Simulation summary

Calculations on MnO6Tc2 (space group P-31m, #162) with r²SCAN yield a cell volume per atom of 10 Å³ per atom.
As measured, Fe3O7P (R3m) has a volume of 11.54 Å³/atom (diffraction). With r²SCAN+U, we obtain for grattarolaite (Fe3O7P) (space group R3m, #160) a cell volume per atom of 12 Å³ per atom.
Calculations on Al2BFeIr4 (space group Amm2, #38) with r²SCAN yield a cell volume per atom of 13 Å³ per atom.
With r²SCAN, we obtain for LiBe4H3(BH4)6 (space group P42) a cell volume per atom of 11 Å³ per atom.
Calculations on F5Fe2O2Sc (space group P2_1/c, #14) with r²SCAN+U yield a cell volume per atom of 12 Å³ per atom.
With r²SCAN, we obtain for Cr6Pt (space group I4/mmm, #139) a cell volume per atom of 14 Å³ per atom.
With r²SCAN+U, we obtain for Fe6Ni3O15Te (space group R3c, #161) a cell volume per atom of 10 Å³ per atom.
Calculations on F2Ru3Se5 (space group P2_1/c, #14) with r²SCAN+rVV10 yield a cell volume per atom of 17 Å³ per atom.
Calculations on Li3LaAs2 (space group P63mc) with r²SCANh yield a cell volume per atom of 21 Å³ per atom.
With r²SCAN, we obtain for MgO2V (space group P2_1/c, #14) a cell volume per atom of 9 Å³ per atom.
With r²SCAN, we obtain for MnRu3 (space group Pm-3m, #221) a cell volume per atom of 14 Å³ per atom.
With r²SCAN+U+rVV10, we obtain for Cr2Si4O11 (space group C2/m) a cell volume per atom of 14 Å³ per atom.
Calculations on As3Au5CaNi (space group I4mm, #107) with r²SCAN yield a cell volume per atom of 20 Å³ per atom.
Calculations on AlBa2BiO6 (space group Fm-3m, #225) with r²SCAN yield a cell volume per atom of 13 Å³ per atom.
With r²SCAN, we obtain for HfMgN3V (space group P2_1/m, #11) a cell volume per atom of 10 Å³ per atom.
With r²SCAN, we obtain for In6Nb3Si (space group P2/m, #10) a cell volume per atom of 21 Å³ per atom.